Computed values

## ZnCdS2 (P-4m2, tetragonal)
DFT (PBEsol) results
hole conductivity effective mass (directional harmonic mean): 0.313 m_0
G_VRH: 24.23 GPa
aggregate Young's modulus Y (VRH): 65.07 GPa
elastic tensor component C11: 107.7 GPa
elastic tensor component C12: 37.73 GPa

## zinc-blende CdTe (F-43m, cubic), biaxially strained by +1.5% in the (001) plane
DFT (PBEsol) results
hole conductivity effective mass (directional harmonic mean): 0.122 m_0
G_VRH: 14.14 GPa
aggregate Young's modulus Y (VRH): 37.92 GPa
strain-induced change in total energy: 1.839 meV/atom
average in-plane stress (tensile positive): 0.587 GPa
experimental value: unstrained CdTe (F-43m): hole mass 0.72 mₑ (of the heavy hole), shear modulus 14.2 GPa, Young's modulus 35.9 GPa (ceramic, 298 K, hot pressed)